{"formula": "Ag2Zn5Al", "sg": "Pbam", "case": "+3% biaxial strain in the (010) plane", "xc": "vdW-DF2", "density of states within about 0.4 eV of the Fermi energy [states/eV per atom]": 0.289}
{"formula": "Ti2W3Si2C7", "sg": "R3m", "case": "under 6 GPa pressure", "xc": "BEEF-vdW", "remark": "doubtful: the average over energy may be far from the value at the Fermi level itself, and can even change the other way", "density of states within about 0.4 eV of the Fermi energy [states/eV per atom]": 0.399}
{"formula": "V2MoSe6", "sg": "P1", "case": "Cm order", "xc": "HSE06+D3(BJ)", "density of states within about 0.4 eV of the Fermi energy [states/eV per atom]": 0.216}
{"formula": "Ga5Mn2", "sg": "P4/mbm", "case": "+3.6% isotropic strain within the (110) plane", "xc": "hybrid DFT (HSE06)", "density of states within about 0.4 eV of the Fermi energy [states/eV per atom]": 0.332, "spin polarization ratio near the Fermi energy [%]": -9.90, "highest spin magnetic moment among all atomic sites [Bohr magnetons]": 3.805, "observed": "unstrained Ga5Mn2 (P4/mbm): ordered moment = 1.777 μB (for Mn, neutron diffraction)"}
{"formula": "C6H14AgN4O12", "sg": "P-1", "case": "+2% isotropic strain within the (001) plane", "xc": "vdW-DF3-opt2", "remark": "doubtful: the average over energy may be far from the value at the Fermi level itself, and can even change the other way", "density of states within about 0.4 eV of the Fermi energy [states/eV per atom]": 0.096}
{"formula": "Pt5RhMg6", "sg": "Cmmm", "case": "ε_[010] = -4.5%, uniaxial", "xc": "DFT (PBEsol)", "density of states within about 0.4 eV of the Fermi energy [states/eV per atom]": 0.286, "strain energy [meV/atom]": 8.516, "applied uniaxial stress (σ > 0 for tension) [GPa]": -4.483}
{"formula": "CuAgCo2", "sg": "P4mm", "xc": "hybrid DFT (HSE06)", "remark": "doubtful: the cells may be in different spin or electronic states, so their differences needn't come from the stated change", "density of states within about 0.4 eV of the Fermi energy [states/eV per atom]": 0.329, "spin polarization ratio near the Fermi energy [%]": -33.74, "highest spin magnetic moment among all atomic sites [Bohr magnetons]": 2.162}
{"formula": "Al2Mn3B2", "sg": "Cmmm", "case": "opposite spins on successive (100) layers", "xc": "hybrid DFT (HSE06)", "density of states within about 0.4 eV of the Fermi energy [states/eV per atom]": 0.191, "highest spin magnetic moment among all atomic sites [Bohr magnetons]": 3.132}
{"formula": "NbV2W9", "sg": "Immm", "case": "+5.4% shear strain between [010] and [001]", "xc": "HSE12s", "density of states within about 0.4 eV of the Fermi energy [states/eV per atom]": 0.359, "strain energy [meV/atom]": 15.12, "stress in shear [GPa]": 5.626}
{"formula": "Pd4Hf3Si4", "sg": "Immm", "xc": "rVV10", "remark": "doubtful: the average over energy may be far from the value at the Fermi level itself, and can even change the other way", "density of states within about 0.4 eV of the Fermi energy [states/eV per atom]": 0.342}
{"formula": "Al10Pt2WMoNb2", "sg": "Fmm2", "case": "under 10 GPa pressure", "xc": "SCAN+rVV10", "density of states within about 0.4 eV of the Fermi energy [states/eV per atom]": 0.395}
{"formula": "Ta2WSnS8", "sg": "Cm", "case": "at 2 GPa", "xc": "r2SCAN+D3(BJ)", "density of states within about 0.4 eV of the Fermi energy [states/eV per atom]": 0.331}
{"formula": "AuAg3Sb4Te4", "sg": "P-1", "case": "P-1-ordered, unlike-pair fraction 50%", "xc": "mBEEF", "density of states within about 0.4 eV of the Fermi energy [states/eV per atom]": 0.291}
{"formula": "MoSnS4", "sg": "Pmma", "xc": "MS2", "density of states within about 0.4 eV of the Fermi energy [states/eV per atom]": 0.309}
{"formula": "RhRu5", "sg": "C2/m", "case": "+1.2% isotropic strain within the (001) plane", "xc": "DFT (r2SCAN)", "density of states within about 0.4 eV of the Fermi energy [states/eV per atom]": 0.885, "strain energy [meV/atom]": 7.378, "average in-plane stress (tensile positive) [GPa]": 7.010}
{"formula": "Co4FePtNi12", "sg": "P-1", "xc": "DFT (PBEsol)", "density of states within about 0.4 eV of the Fermi energy [states/eV per atom]": 1.218, "spin polarization ratio near the Fermi energy [%]": -63.37, "highest spin magnetic moment among all atomic sites [Bohr magnetons]": 2.723}